DFT results

## PtS2 (space group P-3m1, #164)
r²SCAN+rVV10 results
remark: doubtful: it relaxed to a cell whose proportions differ from the given one's by over 8%
theoretical minimum direct energy gap: 1.194 eV

## GaAlN2 (space group Pmn21, #31), -0.8% biaxial strain in the (001) plane
HSE06@PBE results
theoretical minimum direct energy gap: 4.096 eV

## MgZnO2 (space group R-3m, #166), +1% uniaxial strain along [11-20]
HSE06+D3(BJ) results
theoretical minimum direct energy gap: 4.000 eV
measured: MgZnO2 (alloy, P63mc): band gap = 4.5 eV (film)

## Sr2CaMoO6 (space group Fm-3m, #225), at 4.5 GPa
GW (G0W0 from PBE) results
theoretical minimum direct energy gap: 3.589 eV
measured: Sr2CaMoO6 (P21/c) at ambient pressure: band gap = 2.7 eV (powder, diffuse reflectance)